Calculated properties

According to PBEsol+D3(BJ), MgCdZn2TeS3 (space group Cm, monoclinic) has a m_e* of 0.15 m0. At the rigid-ion Morse (force field) level, ZrO2 (space group C2/m) shows a mean atomic volume of 15.1 Å³ per atom. Measurements on ZrO2 (P21/c) find a volume of 11.70 Å³/atom (diffraction). At the PBEsol level, ScNi2Al (space group P63/mmc, hexagonal) shows a lowest optical-branch frequency at the BZ center (negative for an imaginary mode) of 110.3 cm⁻¹, a phonon-induced electrical resistivity parallel to the basal plane at 300 K of 19.94 μΩ-cm, a c-axis electron-phonon resistivity at 300 K of 30.33 μΩ-cm, an electron-phonon coupling constant λ of 0.437 and a mean free path of electrons at 300 K of 4.726 nm. According to r2SCAN, YInGaAlSb4 (space group Pm, monoclinic) has a m_e* of 0.11 m0. According to PET-MAD-S 1.6+D3(BJ) (machine-learned potential), AgCuAl2Se4 (space group I-4, tetragonal) has a polycrystalline shear modulus in the Voigt-Reuss-Hill approximation of 21.61 GPa, a Young's modulus (Voigt–Reuss–Hill average) of 58.26 GPa, a C11 of 82.67 GPa, a C12 of 55.26 GPa, a C13 of 54.99 GPa and a C33 of 79.72 GPa. According to PBEsol, trititanium aluminide (Ti3Al) (space group Pmmn, orthorhombic) has an electron-phonon coupling constant λ of 0.481 and a mean free path of electrons at 300 K of 2.280 nm. At the PBEsol+DMFT level, TiNb2Sn (space group Ama2, orthorhombic) shows a highest long-lived on-site d-electron moment in the paramagnetic (PM) phase of 0.306 Bohr magnetons, a maximum instantaneous local moment of a d shell of 1.768 Bohr magnetons and a quasiparticle mass enhancement of 1.202. According to r2SCAN+rVV10, PbSbTe3 (space group P21/m, monoclinic) has a mass density of 7.181 g/cm^3, an average distance from each atom to its closest neighbor of 3.009 Å, a cell parameter a of 7.382 Å, a unit-cell edge length b of 4.403 Å, a lattice parameter c of 10.26 Å and a lattice angle β of the conventional cell of 99.23 deg. At the HSE06 level, BaGeAs2O8 (space group C2/m) shows a calculated energy band gap of 5.09 eV. According to GFN1-xTB (tight binding), GeSn2 (space group P3m1) has a mean atomic volume of 30.4 Å³ per atom. According to MACE-MPA-0 (machine-learned potential), Ca2CdTeO6 (space group Fm-3m, cubic) has a formation energy of -1.92 eV per atom. At the HSE06 level, FeSi-type ruthenium monosilicide (+0.75% (001) biaxial strain) shows a mass density of 8.287 g/cm^3, an average distance from each atom to its closest neighbor of 2.366 Å, a minimum distance from Ru to its nearest neighbors of 2.366 Å, a maximum distance from Ru to its first-shell neighbors of 2.881 Å and a perpendicular strain ε_⊥ along the (001) normal of -0.763 %. In experiments on unstrained RuSi (FeSi type, P213), the density is 8.25 g/cm³. According to EAM (force field), Fe2PtPd (space group P4/mmm, tetragonal) (+0.8% (001) biaxial strain) has a mean atomic volume of 13.0 Å³ per atom. According to r2SCAN, Ti4Cd3 (space group P6/mmm, hexagonal) (remark: doubtful) has a calculated energy band gap of 0.00 eV. At the r2SCAN+rVV10 level, WSSe (space group C2/m, monoclinic) shows an avg. NN distance at the W site (6 neighbors) of 2.482 Å. According to GFN1-xTB (tight binding), Ga4PAs2Sb (space group R3m, rhombohedral) has a C44 of 23.21 GPa, an isotropic Poisson ratio (VRH) of 0.347, a theoretical Vickers hardness (H_v, empirical model) of 3.028 GPa, an aggregate compressional wave velocity V_P of 4.201 km s⁻¹, a polycrystalline transverse sound velocity of 2.032 km s⁻¹ and a Debye temperature derived from elastic moduli of 233.0 K. According to PBEsol, Al2Tl2SSe3 (space group P3m1, trigonal) (-3% (0001) biaxial strain) has a lowest optical-branch frequency at the BZ center (negative for an imaginary mode) of 30.55 cm⁻¹. At the rev-vdW-DF2 level, Cd2Al (space group P-62m, hexagonal) (using the Ag2Al cell parameters) shows a calculated energy band gap of 0.00 eV. At the SCAN level, Ca3AlGaAs4 (space group C2, monoclinic) (remark: doubtful: it includes the strain energy of another functional's geometry) shows a ΔH_mix relative to Ca3Al2As4 (C2/c) and Ca3Ga2As4 (C2/c) of 0.070 meV/atom. At the optPBE-vdW level, Mg2Ag2Ga2SeS5 (space group P1, triclinic) shows a m_e* of 0.18 m0. According to SevenNet-l3i5 (machine-learned potential), Mn4Al4Si3Ge (space group I4mm, tetragonal) has a mean atomic volume of 14.3 Å³ per atom. At the HSE06 level, Pt5Rh (space group P4/mmm, tetragonal) shows a DOS within ~0.2 eV of E_F of 1.342 states/eV per atom. At the LAK level, aluminum nitride (AlN) (space group P63/mmc, hexagonal) shows a calculated smallest direct gap of 6.322 eV. When AlN (F-43m) is measured, the smallest direct gap is 5.93 eV (film, spectroscopic ellipsometry). At the PBEsol level, Cu2TlAlSeS3 (space group P1) (remark: without LO-TO splitting) shows a highest-frequency Γ mode without LO–TO splitting of 406 cm⁻¹. According to SOGGA, Cd3Ag (space group Cmmm, orthorhombic) has a DOS within ~0.2 eV of E_F of 0.277 states/eV per atom and a ⟨v_F⟩ of 11.11 10⁵ m/s. According to PET-MAD-S 1.6 (machine-learned potential), BaCdAsH (space group P4/nmm, tetragonal) has a lowest optical-branch frequency at the BZ center (negative for an imaginary mode) of 58.01 cm⁻¹. According to AM05, Ti2Ag (space group I4/mmm, tetragonal) has a mean atomic volume of 16.6 Å³ per atom. According to HSE06+D3(BJ), H2InI5 (space group P1, triclinic) has a formation energy of -0.56 eV per atom. At the PBEsol level, BAl2N3 (space group Cc, monoclinic) shows a static k value of 9.4. According to PBEsol, Sc2PbSnO6 (space group R3, rhombohedral) (+2% (0001) biaxial strain) has a mean atomic volume of 13.2 Å³ per atom. According to BEEF-vdW, GaSbS2 (space group P2/c, monoclinic) has a DOS within ~0.4 eV of E_F of 0.137 states/eV per atom. At the TM level, Lu6Al2O (space group Fm-3m, cubic) shows a DOS within ~0.2 eV of E_F of 0.808 states/eV per atom.